Calculated properties

Within DFT (r2SCAN), PbNb2O6 (lead niobium oxide) (space group C2/c) is found to have a V/N of 13.2 A^3/atom. Experimentally, PbNb2O6 (R3m) has a volume of 13.62 Å³/atom (diffraction).

GdGaAl34N36 (gadolinium gallium aluminum nitride) (space group P3m1) was studied in DFT (r2SCAN), where its density ρ equals 3.58 g/cm³, its energy relative to competing phases equals 33 meV atom⁻¹ and its cohesive energy Ec equals 5.76 eV atom⁻¹.